Computed values

When GaP (F-43m) is measured, the hole mass is 0.6 m_e (single value), the shear modulus is 56.5 GPa, the Young's modulus is 140 GPa, the C11 is 141.2 GPa (zincblende, single crystal, 300 K, n-type, 1-8e16 cm-3) and the C12 is 62.5 GPa (cubic, single crystal). gallium phosphide was studied in GGA-PBEsol, where its directionally averaged hole effective mass (harmonic mean) equals 0.207 m₀, its polycrystalline shear modulus in the Voigt-Reuss-Hill approximation equals 53.11 GPa, its aggregate Young's modulus Y (VRH) equals 132.1 GPa, its elastic tensor component C11 equals 135.3 GPa and its elastic tensor component C12 equals 61.08 GPa.
Within SevenNet-0 (machine-learned potential), tetragonal WSiC₂ (space group P4̄m2, tetragonal) is found to have a formation energy per atom of 0.22 eV/atom.
Within GGA-PBEsol, anatase TiO2 (space group I41/amd) (at 5 GPa) is found to have a volumetric strain of -2.667 %.
Within LAK, tetragonal GaBSb₂ (space group P4̄m2, tetragonal) is found to have a computed direct band gap of 0.172 eV.
In the lab, AlP (zincblende, F-43m) at ambient pressure shows a smallest direct gap of 3.62 eV (298 K). zinc-blende aluminum phosphide (space group F4̄3m, cubic) (external pressure of 1.5 GPa) was studied in HSE, where its computed direct band gap equals 4.355 eV.
AuCu3-type YSn₃ was studied in SevenNet-l3i5 (machine-learned potential), where its frequency of the lowest Γ-point optical mode (negative values denote imaginary frequencies) equals 39.84 1/cm.
In experiments on LiF (Fm-3m) at ambient pressure, the volume is 8.17 Å³/atom (diffraction). Within GGA-PBE, lithium fluoride (external pressure of 15 GPa) is found to have a volume of 7.2 Å³ per atom.
Within GGA-PBEsol, BGaP2 (space group P-4m2) is found to have a volume of 15.5 Å³ per atom.